DFT results

Q: What does r²SCAN+rVV10 give for CeRbSe2 [#166] (remark: without LO-TO splitting)?
A: The maximum zone-center phonon frequency (no LO-TO splitting) is 169 1/cm.

Task: estimate the r²SCAN+rVV10 result for K3P11 [#60] (remark: without LO-TO splitting).
Answer: maximum zone-center phonon frequency (no LO-TO splitting) 463 1/cm

Task: estimate the r2SCAN meta-GGA result for BaYMgNbO6 [P1] (remark: without LO-TO splitting).
Answer: maximum zone-center phonon frequency (no LO-TO splitting) 751 1/cm

Q: What does r²SCAN+rVV10 give for BaMnSe2 [#14] (remark: without LO-TO splitting)?
A: The maximum zone-center phonon frequency (no LO-TO splitting) is 242 1/cm.

Task: estimate the r2SCAN meta-GGA result for sodium metagallate [#166] (remark: without LO-TO splitting).
Answer: maximum zone-center phonon frequency (no LO-TO splitting) 580 1/cm

Q: What does r2SCAN meta-GGA give for EuO4PRb [#62] (remark: has imaginary modes; without LO-TO splitting)?
A: The maximum zone-center phonon frequency (no LO-TO splitting) is 1064 1/cm.

Q: What does r2SCAN meta-GGA give for O8V2W [#8] (remark: without LO-TO splitting)?
A: The maximum zone-center phonon frequency (no LO-TO splitting) is 1018 1/cm.

Task: estimate the r2SCAN meta-GGA result for CuInPr [#189] (remark: without LO-TO splitting).
Answer: maximum zone-center phonon frequency (no LO-TO splitting) 166 1/cm

Task: estimate the r2SCAN meta-GGA result for Sr2AuN [Cmcm] (remark: without LO-TO splitting).
Answer: maximum zone-center phonon frequency (no LO-TO splitting) 409 1/cm

Q: What does r2SCAN meta-GGA give for F7HfY [#4] (remark: without LO-TO splitting)?
A: The maximum zone-center phonon frequency (no LO-TO splitting) is 647 1/cm.

Task: estimate the r2SCAN meta-GGA result for CrMg6N5 [#193] (remark: has imaginary modes; without LO-TO splitting).
Answer: maximum zone-center phonon frequency (no LO-TO splitting) 886 1/cm

Task: estimate the r2SCAN meta-GGA result for C3Ca2K2O9 [#146] (remark: without LO-TO splitting).
Answer: maximum zone-center phonon frequency (no LO-TO splitting) 1496 1/cm

Q: What does r²SCAN+rVV10 give for C7H7CoNO6 [#15] (remark: without LO-TO splitting)?
A: The maximum zone-center phonon frequency (no LO-TO splitting) is 3441 1/cm.

Task: estimate the r²SCAN+U result for Ni2ScTaO6 [R3] (remark: without LO-TO splitting).
Answer: maximum zone-center phonon frequency (no LO-TO splitting) 778 1/cm

Task: estimate the r2SCAN meta-GGA result for CaZnSiO4·H2O [#9] (remark: without LO-TO splitting).
Answer: maximum zone-center phonon frequency (no LO-TO splitting) 3307 1/cm

Task: estimate the r2SCAN meta-GGA result for ilmenite-type silver metaantimonate (remark: without LO-TO splitting).
Answer: maximum zone-center phonon frequency (no LO-TO splitting) 647 1/cm

Task: estimate the r²SCAN+rVV10 result for Mg(BF4)2 [C2/m] (remark: without LO-TO splitting).
Answer: maximum zone-center phonon frequency (no LO-TO splitting) 1246 1/cm

Q: What does r²SCAN+rVV10 give for BaCaGeSe4 [#11] (remark: has imaginary modes; without LO-TO splitting)?
A: The maximum zone-center phonon frequency (no LO-TO splitting) is 309 1/cm.

Q: What does r2SCAN meta-GGA give for Mo2Zr Laves phase (remark: without LO-TO splitting)?
A: The maximum zone-center phonon frequency (no LO-TO splitting) is 320 1/cm.

Q: What does r2SCAN meta-GGA give for GeS2Sc3 [#71] (remark: without LO-TO splitting)?
A: The maximum zone-center phonon frequency (no LO-TO splitting) is 293 1/cm.

Q: What does r2SCAN meta-GGA give for Cl3K2N3O6Pt [#11] (remark: without LO-TO splitting)?
A: The maximum zone-center phonon frequency (no LO-TO splitting) is 1571 1/cm.

Q: What does r2SCAN meta-GGA give for cesium hexafluorobromate(V) [#148] (remark: without LO-TO splitting)?
A: The maximum zone-center phonon frequency (no LO-TO splitting) is 558 1/cm.
As measured, it has a highest zone-centre phonon of 562 cm⁻¹ (powder, Raman).

Task: estimate the r²SCAN+rVV10 result for protonated trititanate [#12] (remark: has imaginary modes; without LO-TO splitting).
Answer: maximum zone-center phonon frequency (no LO-TO splitting) 3794 1/cm

Q: What does r2SCAN meta-GGA give for Zn2Ti3O8 [C2/m] (remark: without LO-TO splitting)?
A: The maximum zone-center phonon frequency (no LO-TO splitting) is 716 1/cm.

Task: estimate the r²SCAN+rVV10 result for BaCl6Na4 [#63] (remark: without LO-TO splitting).
Answer: maximum zone-center phonon frequency (no LO-TO splitting) 265 1/cm

Q: What does r²SCAN+rVV10 give for La4Sb3 [I-43d] (remark: without LO-TO splitting)?
A: The maximum zone-center phonon frequency (no LO-TO splitting) is 145 1/cm.

Q: What does r²SCAN+rVV10 give for indium(II) sulfide [#194] (remark: without LO-TO splitting)?
A: The maximum zone-center phonon frequency (no LO-TO splitting) is 296 1/cm.
Experimentally, InS (Pnnm) has a highest zone-centre phonon of 317.6 cm⁻¹ (single crystal, 300 K, Raman scattering).

Task: estimate the r²SCAN+U result for lithium chromate(V) [#19] (remark: without LO-TO splitting).
Answer: maximum zone-center phonon frequency (no LO-TO splitting) 918 1/cm

Task: estimate the r2SCAN meta-GGA result for Y2SnF8 [C2/m] (remark: has imaginary modes; without LO-TO splitting).
Answer: maximum zone-center phonon frequency (no LO-TO splitting) 451 1/cm

Task: estimate the r2SCAN meta-GGA result for Li10B14O25Cl2 [F23] (remark: without LO-TO splitting).
Answer: maximum zone-center phonon frequency (no LO-TO splitting) 1392 1/cm

Task: estimate the r²SCAN+rVV10 result for In3S2Sb [#31] (remark: without LO-TO splitting).
Answer: maximum zone-center phonon frequency (no LO-TO splitting) 255 1/cm

Q: What does r²SCAN+rVV10 give for F16Sn6Ti [#15] (remark: without LO-TO splitting)?
A: The maximum zone-center phonon frequency (no LO-TO splitting) is 604 1/cm.